Calculated properties

monoclinic Sr2AgGe2 (C2/m), (010) slab, 9.3 Å thick film by DFT-PBEsol → surface energy γ 0.9 J/m²
YSc2CuAl3Ge2 (Amm2), (010) surface, 5.9 Å film by vdW-DF → WF 3.2 eV
BaSr3S2H4 (Cm) by DFT-PBEsol → B_0 42 GPa
monoclinic Mg2Nb2O7 (C2/m), (110) slab, 15.5 Å thick film by DFT-r2SCAN → IP 7.6 eV
HPbOI, ultrathin sheet by HSEsol → IP 6.2 eV
NiBiO4 (I41md), (110) surface, 7.1 Å film by DFT-PBEsol → magnetization M 0.1 μB/atom
trigonal SrRu2O6 (P-31m) by PBE0 → calculated largest E_g near the Fermi energy 0.666 eV, calculated gap between the highest occupied and lowest unoccupied levels 0.666 eV; vs expt.: band gap = 0.4 eV (single crystal, 10 K, Ru L3 RIXS)
LaY2In3 (P4/mmm), Ge substituting for In (14-fold site), 1 in 12 by DFT-PBEsol → density of electronic states g(E) within roughly 0.4 eV on either side of the Fermi level 0.686 states/eV per atom
RhSn4 (I41/acd), (110) surface, 6.6 Å film by DFT-r2SCAN → surface energy γ 0.7 J/m²
rhombohedral Ge2O3 (R-3) by MVS → strong-absorption onset (α = 10 μm⁻¹) 4.145 eV, reflectivity at 589 nm 11.90 %, refractive index at a wavelength of 589 nm 2.053, optical extinction coefficient at a wavelength of 589 nm 0.000, refractive index at a wavelength of 193 nm 1.890, optical extinction coefficient at a wavelength of 193 nm 0.715
orthorhombic Ti6WIr5 (Cmmm) by DFT-r2SCAN → density of electronic states g(E) within roughly 0.4 eV on either side of the Fermi level 0.820 states/eV per atom
La2AgAuGa4 (Amm2) by vdW-DF2 → V/N 24 A^3/atom
CaIrO3 (Cmcm), (110) surface, 9.0 Å film by DFT-PBEsol → average nearest-neighbor distance 1.995 angstrom, film thickness measured between the outermost atomic centers 8.331 angstrom, shortest nearest-neighbor distance 1.837 angstrom
Ba2SrCr2O8 (R3m) by r2SCAN-L → density of electronic states g(E) within roughly 0.4 eV on either side of the Fermi level 0.394 states/eV per atom, spin polarization around the Fermi energy 99.97 %, largest local magnetic moment (spin contribution) 0.948 μ_B
rhombohedral Ti6Ni7 (R-3m) by PET-OMat-S (machine-learned potential) → V/N 13 A^3/atom
trigonal Zr2N (P-3m1), (10-10) slab, 11.3 Å thick film by DFT-r2SCAN → surface energy γ 2.4 J/m²
perovskite CaSnO3, (100) slab, 5.7 Å thick film by HISS+SOC → calculated E_g^dir 4.387 eV
trigonal ordered Ta0.5Nb0.5N (P-3m1), S at the N position, S doping level: 25% by SCAN → density of electronic states g(E) within roughly 0.4 eV on either side of the Fermi level 0.408 states/eV per atom
monoclinic NbVO5 (P21/m) by HSE06+D3 → energy of mixing ΔE_mix (reference states: V2O5 and Nb2O5, both in space group P21/m) 29.67 meV per atom
YNi2Ge (P63/mmc), (10-10) surface, 10.5 Å film by DFT-HSE06 → calculated band gap 0.0 eV
tetragonal ordered Na0.5Li0.5BaH3 (P4/mmm), Mg at the Na position, 1 of 4 replaced by DFT-HSE06 → calculated largest E_g near the Fermi energy 3.081 eV, calculated gap between the highest occupied and lowest unoccupied levels 0.000 eV
monoclinic TaW3SSe7 (Cm), neutral vacancy on the Se sublattice (site 3 of 7), vs. pure elements, 24 atoms/cell by PET-OMAD-S (machine-learned potential) (remark: doubtful: it includes the strain energy of another functional's geometry) → E_f 3.0 eV
monoclinic LaScAl4 (C2/m), neutral Sc-on-La antisite, calculated in a cell of 36 atoms by DFT-HSE06 → density of electronic states g(E) within roughly 0.4 eV on either side of the Fermi level 0.456 states/eV per atom
tetragonal CaScSb (I4/mmm), neutral Sb-on-Ca antisite, calculated in a cell of 30 atoms by DFT-PBEsol → average outward displacement of the defect's nearest neighbors 0.075 angstrom, max. displacement of host atoms 0.183 angstrom